First-principles data

monoclinic YRhB2O6 [C2/c]
functional: DFT (r2SCAN)
r2SCAN-BTE κl ∥ a at 300 K: 14.59 W/(m K)
b-axis lattice thermal conductivity at 300 K from the Boltzmann transport equation with r2SCAN: 11.06 W/(m K)
lattice thermal conductivity along [001] at 300 K obtained by solving the BTE with r2SCAN force constants: 11.25 W/(m K)
r2SCAN BTE mean free path Λ50 at 50% thermal conductivity accumulation at 300 K: 75.2 nm
r2SCAN-BTE orientationally averaged lattice thermal conductivity at 300 K in the isotopically pure limit: 12.40 W/(m K)
four-phonon scattering fraction for heat-carrying modes at 300 K from the Boltzmann transport equation with r2SCAN: 4.5 %

monoclinic aluminum antimonate [P2/c]
functional: DFT (r2SCAN)
r2SCAN-BTE κl ∥ a at 300 K: 26.10 W/(m K)
b-axis lattice thermal conductivity at 300 K from the Boltzmann transport equation with r2SCAN: 20.77 W/(m K)
lattice thermal conductivity along [001] at 300 K obtained by solving the BTE with r2SCAN force constants: 26.32 W/(m K)
r2SCAN BTE mean free path Λ50 at 50% thermal conductivity accumulation at 300 K: 101.3 nm
r2SCAN-BTE orientationally averaged lattice thermal conductivity at 300 K in the isotopically pure limit: 24.58 W/(m K)
four-phonon scattering fraction for heat-carrying modes at 300 K from the Boltzmann transport equation with r2SCAN: 1.6 %

half-Heusler ZrCoBi
functional: DFT (r2SCAN)
r2SCAN-BTE κl ∥ a at 300 K: 17.20 W/(m K)
b-axis lattice thermal conductivity at 300 K from the Boltzmann transport equation with r2SCAN: 17.20 W/(m K)
lattice thermal conductivity along [001] at 300 K obtained by solving the BTE with r2SCAN force constants: 17.20 W/(m K)
r2SCAN BTE mean free path Λ50 at 50% thermal conductivity accumulation at 300 K: 59.9 nm
r2SCAN-BTE orientationally averaged lattice thermal conductivity at 300 K in the isotopically pure limit: 17.51 W/(m K)
four-phonon scattering fraction for heat-carrying modes at 300 K from the Boltzmann transport equation with r2SCAN: 3.8 %
measured: thermal conductivity 9 W/(m K) (polycrystal, 295 K, less the electrons' part), thermal conductivity 8.9 W/(m K) (polycrystal, 295 K, less the electrons' part, laser flash)

verbeekite (palladium diselenide)
functional: DFT (r2SCAN)
r2SCAN-BTE κl ∥ a at 300 K: 8.51 W/(m K)
b-axis lattice thermal conductivity at 300 K from the Boltzmann transport equation with r2SCAN: 4.92 W/(m K)
lattice thermal conductivity along [001] at 300 K obtained by solving the BTE with r2SCAN force constants: 10.96 W/(m K)
r2SCAN BTE mean free path Λ50 at 50% thermal conductivity accumulation at 300 K: 47.6 nm
r2SCAN-BTE orientationally averaged lattice thermal conductivity at 300 K in the isotopically pure limit: 8.61 W/(m K)
four-phonon scattering fraction for heat-carrying modes at 300 K from the Boltzmann transport equation with r2SCAN: 8.0 %
measured: PdSe2 (Pbca): thermal conductivity 25.35 W/(m K) (nanostructure, 7.2 nm, in the basal plane, 295 K, micro-Raman thermometry), thermal conductivity 9.4 W/(m K) (nanostructure, 9.6 nm, in the basal plane, 295 K, suspended thermal bridge)

trigonal SrZnGaSi5As2 [P3m1]
functional: DFT (r2SCAN)
remark: without scattering by electrons; metallic, and in good metals electrons carry most of the heat; the lattice part leaves out scattering by electrons, so may be too high
r2SCAN-BTE κl ∥ a at 300 K: 12.48 W/(m K)
b-axis lattice thermal conductivity at 300 K from the Boltzmann transport equation with r2SCAN: 12.48 W/(m K)
lattice thermal conductivity along [001] at 300 K obtained by solving the BTE with r2SCAN force constants: 1.05 W/(m K)
r2SCAN-BTE orientationally averaged lattice thermal conductivity at 300 K in the isotopically pure limit: 9.20 W/(m K)
phonon thermal conductivity κph in the direction where it is highest, from the Boltzmann equation with r2SCAN at 300 K: 12.48 W/(m K)

orthorhombic RbNaMgBr2Cl2 [Pmc21]
functional: DFT (r2SCAN)
r2SCAN-BTE κl ∥ a at 300 K: 1.02 W/(m K)
b-axis lattice thermal conductivity at 300 K from the Boltzmann transport equation with r2SCAN: 0.48 W/(m K)
lattice thermal conductivity along [001] at 300 K obtained by solving the BTE with r2SCAN force constants: 0.51 W/(m K)
r2SCAN BTE mean free path Λ50 at 50% thermal conductivity accumulation at 300 K: 6.5 nm
r2SCAN-BTE orientationally averaged lattice thermal conductivity at 300 K in the isotopically pure limit: 0.67 W/(m K)
four-phonon scattering fraction for heat-carrying modes at 300 K from the Boltzmann transport equation with r2SCAN: 13.3 %

cubic calcium indate [Fd-3m]
functional: DFT (r2SCAN)
r2SCAN-BTE κl ∥ a at 300 K: 14.71 W/(m K)
b-axis lattice thermal conductivity at 300 K from the Boltzmann transport equation with r2SCAN: 14.71 W/(m K)
lattice thermal conductivity along [001] at 300 K obtained by solving the BTE with r2SCAN force constants: 14.71 W/(m K)
r2SCAN BTE mean free path Λ50 at 50% thermal conductivity accumulation at 300 K: 145.3 nm
r2SCAN-BTE orientationally averaged lattice thermal conductivity at 300 K in the isotopically pure limit: 14.77 W/(m K)
four-phonon contribution to the total scattering rate of heat-carrying phonons at 300 K (r2SCAN): 3 %

hexagonal LiGa3SnP4 [P63mc]
functional: r2SCAN+rVV10
r2SCAN-BTE κl ∥ a at 300 K: 21.14 W/(m K)
b-axis lattice thermal conductivity at 300 K from the Boltzmann transport equation with r2SCAN: 21.14 W/(m K)
lattice thermal conductivity along [001] at 300 K obtained by solving the BTE with r2SCAN force constants: 5.41 W/(m K)
r2SCAN BTE mean free path Λ50 at 50% thermal conductivity accumulation at 300 K: 103.0 nm
r2SCAN-BTE orientationally averaged lattice thermal conductivity at 300 K in the isotopically pure limit: 16.80 W/(m K)
four-phonon scattering fraction for heat-carrying modes at 300 K from the Boltzmann transport equation with r2SCAN: 9.2 %